Calculated properties

compound & symmetry & system & theory & remark & result & experiment \\
\hline
Ca₃Cu₂Be₂P₄ & No. 164 & - & DFT (r2SCAN) & - & volume 17.5 Å³/atom & - \\
Ru₂Al₃ & No. 139 & -1% biaxial strain in the (001) plane & revTPSS & - & calculated band gap 0.00 eV & - \\
BaSrTi₂O₆ & No. 123 & -0.8% biaxial strain in the (001) plane & DFT (r2SCAN) & - & volume 12.2 Å³/atom & - \\
TaSn₃S₂Se₆ & No. 10 & - & rev-vdW-DF2 & - & formation energy -0.47 eV/atom & - \\
Na₂TlCl₅ & No. 107 & - & hybrid DFT (HSE06) & - & density 2.073 g/cm³; mean distance to the nearest neighbour 2.572 Å; lattice constant a 7.546 Å & - \\
Ag₂SnGeSi₂P₆ & No. 1 & P1 order with 71% unlike pairs & DFT-PBEsol & - & density of states within about 0.4 eV of the Fermi level 0.136 states/eV per atom & - \\
Pb₄CdTe₅ & No. 139 & - & hybrid DFT (HSE06) & - & calculated smallest direct gap 1.306 eV; median energy of the optical transitions 2.500 eV & - \\
Hf4Sb2AsP & P-3m1 & - & DFT (r2SCAN) & - & volume 21.1 Å³/atom & - \\
ScCr2B6 & P6/mmm & - & r2SCAN+rVV10 & - & formation energy -0.55 eV/atom & - \\
Mg₆SnSiNF & No. 216 & -2.4% uniaxial strain along [111], other dimensions held & hybrid DFT (HSE06) & - & calculated band gap 0.00 eV & - \\
BaPdZn₃ & No. 221 & at 6 GPa & OFR2 & - & volume 21.2 Å³/atom & - \\
C₆H₆IP & No. 11 & -2.4% uniaxial strain along [010] & r2SCAN+D3(BJ) & - & mean electron effective mass 1.26 m_e & - \\
TaTi & No. 129 & -3% biaxial strain in the (100) plane & SCAN & - & density of states within about 0.2 eV of the Fermi level 1.707 states/eV per atom; mean Fermi velocity 3.448 10⁵ m/s; energy relative to the unstrained cell 17.20 meV/atom; mean in-plane stress, positive in tension -4.609 GPa & - \\
W₆NiGa & No. 200 & +3.6% biaxial strain in the (110) plane, other dimensions held & hybrid DFT (HSE06) & - & calculated band gap 0.00 eV & - \\
NaAu3ZrSe2S2 & Cmm2 & on the lattice of NaAg3ZrSe2S2 & DFT (r2SCAN) & - & median energy of the optical transitions 4.031 eV & - \\
Ag₂TaNbO₆ & No. 146 & - & TASK & - & calculated band gap 2.57 eV & - \\
In8Pb2AsP3 & Pm & - & PBEsol+D3(BJ) & doubtful: it includes the strain energy of another functional's geometry & formation energy -0.01 eV/atom & - \\
EuPd5 & F-43m & - & DFT (r2SCAN) & - & formation energy -0.39 eV/atom & - \\
KLiMoO4 & I-4 & - & DFT (r2SCAN) & - & calculated smallest direct gap 5.058 eV & - \\
Ni₃Ag₆In₂ & No. 12 & - & DFT-PBEsol & without LO-TO splitting & highest zone-center phonon frequency 194 cm-1 & - \\
TaPt₇ & No. 225 & - & DFT (r2SCAN) & - & volume 15.5 Å³/atom & - \\
hcp Cu & - & - & PET-OMat-S (machine-learned potential) & without LO-TO splitting & highest zone-center phonon frequency 245 cm-1 & - \\
Ni₂SiO₄ & No. 227 & at 10 GPa & HLE17 & - & net magnetic moment 0.57 μB/atom & - \\
Ta3SiC & Cmcm & - & hybrid DFT (HSE06) & doubtful: it includes the strain energy of another functional's geometry & formation energy -0.75 eV/atom & - \\
BaCr2O5 & Pmmn & +3% uniaxial strain along [001] & DFT (r2SCAN) & - & energy relative to the unstrained cell 1.664 meV/atom; uniaxial stress, positive in tension 1.321 GPa & - \\
A15 V₃Pt & - & - & WC & - & formation energy -0.43 eV/atom & - \\
YCoOsGe₂ & No. 119 & - & RPA@r2SCAN & - & formation energy -0.50 eV/atom & - \\
NiAs-type PtSb & No. 194 & - & DFT (r2SCAN) & - & formation energy -0.43 eV/atom & formation enthalpy -105 kJ/mol, or -0.545 eV/atom (298.15 K, direct synthesis calorimetry) \\
Fe₂Pt₃Pd₂ & No. 12 & - & EAM (force field) & - & volume 13.7 Å³/atom & - \\
Pd₆BiTe₂ & No. 107 & - & r2SCAN+rVV10+SOC & - & density of states within about 0.2 eV of the Fermi level 0.574 states/eV per atom & - \\
Rh₂NiAl₄ & No. 166 & - & hybrid DFT (HSE06) & - & bulk modulus 167 GPa & - \\
Ga₂AlP₃ & No. 8 & - & PBEsol+D3 & - & calculated smallest direct gap 1.680 eV & - \\